| Compound | Space group | Case | Functional | Remark | Result | measured |
|---|---|---|---|---|---|---|
| Sr<sub>3</sub>HfTi<sub>2</sub>O<sub>9</sub> | P-3m1, trigonal | - | PBEsol | - | c<sub>33</sub> 306.4 GPa; c<sub>44</sub> 119.0 GPa; VRH Poisson's ratio 0.247; v<sub>L</sub> (polycrystal) 7.332 km s⁻¹; transverse sound velocity v<sub>t</sub> of the polycrystalline aggregate 4.250 km s⁻¹; θ<sub>D</sub> from elastic constants 606.0 K | - |
| AuCuSb | Pmm2 | -1% biaxial strain in the (001) plane | PBEsol | - | d<sub>max</sub> from Au to its first coordination shell 2.971 Å; lattice strain Δd/d<sub>0</sub> of the (001) planes 1.451 % | - |
| GaAl<sub>2</sub>Sb<sub>3</sub> | Imm2, orthorhombic | -2% uniaxial strain parallel to [010] | PBE | - | hole eff. mass (directional harmonic avg.) 0.110 m0; ΔE vs. the undeformed cell 2.987 meV per atom; uniaxial stress (+ tensile, − compressive) -1.574 GPa | - |
| Gd2Zn2SiO7 | P-421m | - | PBE+U | - | formation energy per atom -3.01 eV atom⁻¹ | - |
| Al<sub>5</sub>GaN<sub>6</sub> | P31m, trigonal | - | PBEsol | - | electron effective mass 0.28 m0 | - |
| AgInCuSn | Pm, monoclinic | - | PET-OMat-S (machine-learned potential) | - | lowest optical phonon frequency at Γ (imaginary shown as negative) 35.66 cm-1 | - |
| In<sub>4</sub>NPAs<sub>2</sub> | Pm, monoclinic | -2.4% uniaxial strain parallel to [010] | PET-OMAD-S (machine-learned potential) | - | ΔE vs. the undeformed cell 3.643 meV per atom; uniaxial stress (+ tensile, − compressive) -1.957 GPa | - |
| Sn<sub>2</sub>GeSiO<sub>8</sub> | R3m, rhombohedral | - | HSE06@PBE | - | computed minimum direct band gap 4.119 eV | - |
| Zr<sub>2</sub>Se<sub>3</sub>S | - | 2D sheet | PBE | - | formation energy per atom -1.42 eV atom⁻¹ | - |
| fluorite-type SiO<sub>2</sub> | - | - | HSE06@PBE | - | computed minimum direct band gap 3.616 eV | SiO2 (P42/mnm): optical gap = 8.75 eV (single crystal, 290 K, optical absorption threshold) |
| AlB<sub>2</sub>N<sub>3</sub> | P6<sub>3</sub>mc, hexagonal | (0001) biaxial strain, ε<sub>∥</sub> = +1%, ε<sub>⊥</sub> = 0 | LDA | without LO-TO splitting | highest-frequency Γ mode without LO–TO splitting 1243 cm-1 | - |
| Fe<sub>4</sub>CoNi<sub>5</sub> | P4/mmm, tetragonal | - | EAM (force field) | - | lowest optical phonon frequency at Γ (imaginary shown as negative) 64.14 cm-1 | - |